Within r²SCAN, Nd1 Pt1 (Pnma, No. 62) is found to have an energy of formation of -1.25 eV/atom. In the lab, it shows a formation enthalpy of -208.8 kJ/mol (direct synthesis calorimetry at 1477 K).
Within r²SCAN, HfPd (Pnma) is found to have a shear modulus of 34 GPa and a Young's modulus of 96 GPa.
Within r²SCAN, Cu1 Ni2 O4 (Fd-3m, No. 227) is found to have a computed band gap of 0.00 eV.
O8 Si3 Sr2 (P21/c, No. 14) was studied in r²SCAN, where its density equals 3.49 g/cm³, its energy above competing phases equals 20 meV/atom and its cohesive energy equals 6.29 eV/atom.
Within r²SCAN, double perovskite La2MgHfO6 is found to have a volume of 13.2 Å³/atom.
Rb4Sr2ZrNbO7N (Pc) was studied in r2SCAN+rVV10, where its density equals 5.08 g/cm³, its energy above competing phases equals 39 meV/atom and its cohesive energy equals 5.26 eV/atom.
Within r²SCAN, β-mercury sulfide is found to have a density of 7.42 g/cm³, a cohesive energy of 1.92 eV/atom and a states at Fermi level of 0.004 per eV per atom. As measured, it has a density of 7.73 g/cm³ (β (black), powder) and a cohesive energy of 95 kcal/mol (four-coordinate structure).
La2AuSi2 (C2/m) was studied in r²SCAN, where its shear modulus equals 44 GPa and its Young's modulus equals 110 GPa.
SrMgSi2O6 (C2/c) was studied in r2SCAN+U, at the ground state's structure, where its estimated depth of Eu²⁺'s 5d level below the conduction band equals 0.27 eV.
Fe1 Sc1 Si1 (Pnma, No. 62) was studied in r²SCAN, where its net moment equals 0.00 μB/atom.
Na1 Sb1 Sr2 Te1 (P4/nmm, No. 129) was studied in r2SCAN+rVV10, where its density equals 4.37 g/cm³, its energy above competing phases equals 39 meV/atom and its cohesive energy equals 3.46 eV/atom.
TmTa2Pt15Sn2 (I4/mmm) was studied in r²SCAN (remark: 4f moments left out), where its net moment equals 0.00 μB/atom.
As2 Cs1 O1 Ti2 (P4/mmm, No. 123) was studied in r²SCAN, where its surface energy of the lowest termination of the easiest face equals 0.23 J/m² and its work function of the lowest termination of the easiest face equals 1.94 eV.
Ga3 Mo2 (P4/m, No. 83) was studied in r²SCAN, where its bulk modulus equals 170 GPa.
Within HSE06, CoGa2O4 (Imma) is found to have a computed least direct gap of 2.62 eV, a density of 6.08 g/cm³ and an energy above competing phases of 24 meV/atom.
Lu5ScAl6O18 (Pmc21) was studied in r²SCAN, where its bulk modulus equals 223 GPa.
Within r2SCAN+rVV10, without spin-orbit coupling, at 300 K, S2 Sm1 Tl1 (R-3m, No. 166) is found to have a density-of-states mass of the electrons of 3.29 mₑ and a density-of-states mass of the holes of 0.38 mₑ.
Within r²SCAN, P1 S2 Ti2 (R-3m, No. 166) is found to have a net moment of 0.00 μB/atom.
TlCaReO5 (Cmcm) was studied in r²SCAN, where its energy of formation equals -2.09 eV/atom.
Within r2SCAN+rVV10, the (001) surface of NiAuGa (P4mm) (no spin) is found to have a surface energy of 1.19 J/m2.
Within r²SCAN, the (001) surface of Fe2Pt3Al (P21/m) is found to have a surface energy of 1.66 J/m2.
InAl3P4 (P63mc) was studied in r²SCAN, where its volume equals 21.7 Å³/atom.
Mg2HfZr4TiN8 (I4/mmm) was studied in r²SCAN, where its computed band gap equals 0.00 eV.
gamma-silicon nitride (Fd-3m, No. 227) was studied in HSE06, where its volume equals 8.2 Å³/atom. Experimentally, Si3N4 (P63/m) has a volume of 10.39 Å³/atom (200 K, diffraction).
a (30-1)-oriented Hf2NbMo2C4H surface (C2/m, No. 12) was studied in PBEsol, where its surface energy equals 1.93 J/m2.
indium arsenide (start: HSE06) was studied in GW (G₀W₀@HSE06), where its computed band gap equals 0.64 eV. In the lab, it shows a band gap of 0.35 eV (zincblende, 300 K).
indium arsenate (Pnma, No. 62) (spin-restricted) was studied in r2SCAN+rVV10, where its density equals 5.33 g/cm³ and its cohesive energy equals 4.49 eV/atom.
Within r²SCAN, lanthanum oxide (Pbcn, No. 60) is found to have an energy of formation of -3.63 eV/atom. In the lab, La2O3 (P-3m1) shows a formation enthalpy of -430.5 kcal/mol (298 K).
Cs1 S3 Se1 (C2, No. 5) was studied in r2SCAN+rVV10, where its density equals 3.16 g/cm³, its energy above competing phases equals 36 meV/atom and its cohesive energy equals 3.04 eV/atom.
Within r²SCAN, the (11-22) surface of Hf3V2Si3 (P63/mcm) is found to have a surface energy of 2.31 J/m2.
Within HSE06, CdGaAlSnAs4 (I-4) is found to have a volume of 25.4 Å³/atom.
Within HSE06, strontium carbide (C2/m, No. 12) is found to have a least vertical distance from the electrons' band to the next, near its edge, in HSE06, up to 5 eV of 2.36 eV.